Computed values

Formula; Space group; System; Method; Remark; Result; observed
CaZnPI; R3m; -; PET-MAD-S 1.6 (machine-learned potential); without LO-TO splitting; highest zone-center phonon frequency 289 cm⁻¹; -
Zn2STe; R3m; +2.25% uniaxial strain along [0001]; r2SCAN meta-GGA; without LO-TO splitting; highest zone-center phonon frequency 286 cm⁻¹; -
anatase HfO2; -; +1% biaxial strain parallel to (001), zero out-of-plane strain; vdW-DF; without LO-TO splitting; highest zone-center phonon frequency 601 cm⁻¹; unstrained HfO2 (P21/c): highest zone-centre phonon = 773 cm⁻¹ (Raman scattering)
PtNiSi2; Pmc2_1, orthorhombic; uniaxial strain ∥ [010]: -3.6%; DFT (PBE); -; "density of states within about 0.2 eV of the Fermi level 0.213 states/eV per atom; energy relative to the unstrained cell 9.420 meV/atom; uniaxial stress, positive in tension -6.269 GPa"; -
ScInN2; Cm; -2.4% uniaxial strain along [100]; DFT (PBEsol); -; "lattice constant a 13.76 Å; lattice constant b 3.258 Å; lattice constant c 6.485 Å; density 6.606 g/cm³; mean distance to the nearest neighbour 2.207 Å; shortest distance from In to its first shell of neighbours 2.221 Å"; -
ScPbAsI2; P-6m2, hexagonal; -; r2SCAN+rVV10; -; volume 41.2 Å³ per atom; -
HfCoGa; P-62m; -3% biaxial strain in the (10-10) plane; SevenNet-l3i5 (machine-learned potential); -; volume 15.1 Å³ per atom; -
NdAu2Ge2; I4/mmm, tetragonal; -; DFT (PBEsol); -; "density of states within about 0.2 eV of the Fermi level 1.322 states/eV per atom; spin polarisation near the Fermi level 77.56 %; largest spin moment on one atom 3.126 μB"; -
ordered W0.5Mo0.5O3; Fm-3m, cubic; -; PET-OMat-S (machine-learned potential); -; "shear modulus (Hill average) 118.1 GPa; Young's modulus (Hill average) 297.2 GPa; elastic constant C11 538.4 GPa; elastic constant C12 38.41 GPa; elastic constant C44 67.68 GPa"; -
RuNiCu3; I4mm; -0.8% biaxial strain in the (110) plane; DFT-LDA; -; density of states within about 0.2 eV of the Fermi level 0.980 states/eV per atom; -
Y3Ni13B2; P6/mmm, hexagonal; +1.5% biaxial strain parallel to (0001); DFT (PBE); -; "density of states within about 0.4 eV of the Fermi level 0.799 states/eV per atom; spin polarisation near the Fermi level -14.51 %; largest spin moment on one atom 0.252 μB"; -
TaNb5N6; P-6m2, hexagonal; -; DFT (PBE); -; formation energy -1.14 eV per atom; -
BaPb3; R-3m, rhombohedral; +2% axial strain along [0001] at fixed cross-section; PET-MAD-S 1.6 (machine-learned potential); -; "energy relative to the unstrained cell 2.210 meV/atom; uniaxial stress, positive in tension 1.015 GPa"; -
BaPbTi2O6; Pmm2, orthorhombic; keeping the BaPbZr2O6 lattice; PBE+U; doubtful; hole mass (harmonic mean over directions) 1.642 m_e; -
Li2Ba2PAs; Pmm2; -; DFT (PBE); -; "hole mass (harmonic mean over directions) 0.175 m_e; shear modulus (Hill average) 23.63 GPa; Young's modulus (Hill average) 58.16 GPa; Poisson's ratio (Hill average) 0.231; longitudinal speed of sound in a polycrystal 4.056 km/s"; -
BaPbHf2O6; Pmm2, orthorhombic; uniaxial strain ∥ [001]: +2.4%; DFT (PBEsol); -; mean electron effective mass 1.01 electron masses; -